DFT results

We ran MACE-MPA-0 (machine-learned potential) on ilmenite-type ZnSiO3 (R-3) and found that its volume per atom is 9 Å3/atom. In experiments on ZnSiO3 (C2/c), the volume is 11.05 Å³/atom (diffraction).

When Co2Ga2Ge (P-3m1) is calculated with r2SCAN, the cell length a is 3.953 Å, the cell length c is 4.908 Å, the mass per unit volume is 8.250 g/cm³ and the mean NN distance is 2.402 Å.

When Hf3NbN3 (R3m) is calculated with HSE06, the N(E) within ~0.2 eV of E_F is 0.253 states/eV per atom.

When Ca2Ta2O7 (Fd-3m) (-1.5% uniaxial strain along [111]) is calculated with PBEsol, the calculated direct band gap is 2.390 eV.